Calculated properties

Mg$_{2}$InSbO$_{6}$ (R3, #146) by PBEsol+D3(BJ) => calculated widest gap near the Fermi level 2.451 eV, calculated gap between filled and empty levels 2.451 eV
ordered In$_{0.75}$Al$_{0.25}$P$_{0.5}$Sb$_{0.5}$ (Fmm2, #42) by HSE => calculated widest gap near the Fermi level 0.688 eV, calculated gap between filled and empty levels 0.688 eV
Cd5BeS3Te3 (Cm) by GGA-PBEsol => median energy of the optical transitions 4.531 eV
Ba3AsPS8 (P3m1) by PET-OMAD-S (machine-learned potential) => highest zone-centre vibration of the computed cell 578.8 cm⁻¹
CdIn$_{2}$S$_{2}$Se$_{2}$ (C2, #5), Cl-for-S substitution (Cl$_\text{S}$), 1 in 10 by GGA-PBEsol => substitution energy 0.45 eV
Hf2Ru6C (Fm-3m), (111) surface, 18.3 Å film by MS1 (remark: doubtful: it includes the strain energy of another functional's geometry) => surface energy 2.78 J/m²
LiFePb$_{2}$O$_{6}$ (C2/c, #15) by HSE (remark: not the ground state) => net magnetic moment 0.50 μB per atom
AuGa (Pnma) by HSE (remark: doubtful: it relaxed to a cell whose proportions differ from the given one's by over 8%) => density of states within about 0.4 eV of the Fermi level 0.219 states/eV per atom
LaFeCN (P4/nmm), Mn substituting for Fe, 1 in 8 by r²SCAN (remark: doubtful: the cells may be in different spin or electronic states, so their differences needn't come from the stated change) => substitution energy -1.68 eV
BaRuRhP$_{2}$(100) surface (I$\bar{4}$m2, #119), 4.0 Å film by r²SCAN => surface energy 1.35 J/m²
CaF2 (Fm-3m), Te substituting for Ca, 1 in 8 by GGA-PBEsol => calculated widest gap near the Fermi level 3.107 eV, calculated gap between filled and empty levels 1.013 eV [lab value: undoped CaF2 (Fm-3m): band gap = 12.6 eV]
La5Ge2Te (Fmmm), neutral Ge vacancy (site 1 of 2), 32-atom cell by HSE => density of states within about 0.4 eV of the Fermi level 0.948 states/eV per atom
Na$_{2}$MnTeO$_{6}$ (R3, #146), Se-for-O substitution (Se$_\text{O}$) (3-fold site), 1 in 24 by GGA-PBEsol => substitution energy 3.27 eV
Ag7Al (Fm-3m), Sn substituting for Al, 1 in 4 by MACE-MPA-0 (machine-learned potential) => substitution energy 0.00 eV
USi$_{2}$ (I4$_{1}$/amd, #141) by BEEF-vdW => formation energy -0.34 eV per atom [lab value: formation enthalpy = -131 kJ/mol (direct-reaction calorimetry)]
ordered PbSe$_{0.5}$Te$_{0.5}$(010) surface (C2/m, #12), 17.8 Å film by BEEF-vdW (remark: doubtful: it includes the strain energy of another functional's geometry) => surface energy 0.30 J/m²